{"compound": "hexagonal TaGe2", "space_group": "P6222, #180", "method": "SCAN", "density of states within about 0.4 eV of the Fermi level [states/eV per atom]": 0.328}
{"compound": "ScGaN2", "space_group": "P3m1", "system": "(11-20) surface, 6.7 Å film", "method": "LDA", "calculated smallest direct gap [eV]": 1.999}
{"compound": "Pt2STeSe2", "space_group": "P3m1", "method": "SevenNet-0 (machine-learned potential)", "remark": "doubtful: it includes the strain energy of another functional's geometry", "energy of mixing from Pt2SSe3 and Pt2STe3 in the P3m1 structure [meV/atom]": -5.329}
{"compound": "ε-Au3In", "system": "(100)-oriented surface, 7.1 Å thick", "method": "PBE", "work function [eV]": 4.76}
{"compound": "orthorhombic ordered W0.5Mo0.5Se2", "space_group": "Pmma, #51", "system": "2D form, 4 ML", "method": "vdW-DF-cx", "electron affinity [eV]": 4.15}
{"compound": "orthorhombic ordered Na0.5Li0.5CrF4", "space_group": "Immm, #71", "method": "PBEsol", "shear modulus (Hill average) [GPa]": 25.05, "Young's modulus (Hill average) [GPa]": 63.97, "highest zone-centre vibration of the computed cell [cm⁻¹]": 565.1, "largest spin moment on one atom [μB]": 2.315, "energy of mixing from LiCrF4 and NaCrF4 in the P2/m structure [meV/atom]": 9.406}
{"compound": "monoclinic Pd4Ni2Sn2Ge", "space_group": "Pm, #6", "method": "PBEsol", "energy of formation [eV/atom]": -0.41}
{"compound": "TiMo7N8", "space_group": "P3m1", "system": "neutral H interstitial, 32-atom cell, from the pure elements", "method": "SevenNet-l3i5 (machine-learned potential)", "defect formation energy [eV]": 1.57}
{"compound": "rhombohedral GeBi2Te4", "space_group": "R-3m, #166", "system": "2D form, 2 ML", "experiment": "bulk GeBi2Te4 (R-3m): band gap 0.2 eV (0 K)", "method": "HSE06", "calculated smallest direct gap [eV]": 0.991}
{"compound": "hexagonal ordered InGa0.5Al0.5O3", "space_group": "P-6m2, #187", "system": "neutral Al self-interstitial, 30-site supercell", "method": "PBE", "largest shift of a host atom [Å]": 2.040}
{"compound": "rhombohedral ordered AlP0.75As0.25", "space_group": "R3m, #160", "system": "neutral Al-on-P antisite (site 1 of 3), 32-site supercell", "method": "HSEsol", "remark": "doubtful: the moment doesn't fit the electron count, so bands are partly filled on this k-mesh", "calculated gap between filled and empty levels [eV]": 0.000, "net spin moment of the cell [μB]": 0.504, "largest spin moment on one atom [μB]": 0.052}
{"compound": "rock salt AgCl", "space_group": "Fm-3m, #225", "system": "(001)-oriented surface, 21.8 Å thick", "experiment": "bulk AgCl (Fm-3m): smallest direct gap 5.15 eV (single crystal, direct transition at zone centre)", "method": "PBE0@PBE", "calculated smallest direct gap [eV]": 4.575}
{"compound": "tetragonal NbP", "space_group": "I41md, #109", "system": "(110)-oriented surface, 5.9 Å thick", "method": "r2SCAN+rVV10", "work function [eV]": 3.84}
{"compound": "ilmenite-type CaSnO3", "system": "(0001)-oriented surface, 10.2 Å thick", "method": "PBEsol", "mean distance to the nearest neighbour [Å]": 2.102, "distance between the film's outermost nuclei [Å]": 8.605, "shortest distance between two atoms [Å]": 2.046}
{"compound": "orthorhombic ordered Cd0.2Zn0.8S0.2Se0.8", "space_group": "Imm2, #44", "system": "(100)-oriented surface, 4.0 Å thick", "method": "PET-MAD-S 1.6+D3(BJ) (machine-learned potential)", "surface energy [J/m2]": 0.49}
{"compound": "wurtzite InP", "space_group": "P63mc", "system": "(11-20) surface, 4.2 Å film", "experiment": "InP (F-43m): ionisation energy 5.7 eV (sum of gap and electron affinity)", "method": "PBE", "ionization energy [eV]": 5.60}
{"compound": "orthorhombic ordered Ta0.5Nb0.5As0.5P0.5", "space_group": "Imm2, #44", "method": "PET-MAD-S 1.6 (machine-learned potential)", "lowest optical phonon at the zone centre (negative if imaginary) [cm⁻¹]": 140.8}
{"compound": "K8ZnHgP2As2", "space_group": "Pm", "method": "PBEsol", "remark": "doubtful", "hole mass (harmonic mean over directions) [m_e]": 2.078}
{"compound": "rhombohedral ordered Si0.5Sn0.5", "space_group": "R3m, #160", "system": "As on the Sn site (next to 4 Sn), 1 out of 16", "method": "MACE-MPA-0 (machine-learned potential)", "substitution energy [eV]": -0.32}
{"compound": "orthorhombic MnFe2Co2", "space_group": "Immm, #71", "method": "PBEsol", "remark": "doubtful", "volume [Å³/atom]": 10.4}
{"compound": "Cu3Au-type Pt3Mn", "experiment": "a = 3.897 Å (diffraction)", "method": "PBE", "lattice constant a [Å]": 3.926, "density [g/cm³]": 17.56, "mean distance to the nearest neighbour [Å]": 2.776, "shortest distance between two atoms [Å]": 2.776}
{"compound": "Mg2PtSi", "space_group": "P63/mmc", "system": "(10-10) surface, 7.4 Å film", "method": "PBE", "work function [eV]": 3.58}
{"compound": "orthorhombic B3SbAs2", "space_group": "Imm2, #44", "system": "(010)-oriented surface, 10.5 Å thick", "method": "PET-OMat-S (machine-learned potential)", "surface energy [J/m2]": 1.49}
{"compound": "Ga3Al4PAs6", "space_group": "Cm", "system": "neutral As interstitial, 42-atom cell", "method": "PBEsol", "largest shift of a host atom [Å]": 1.310}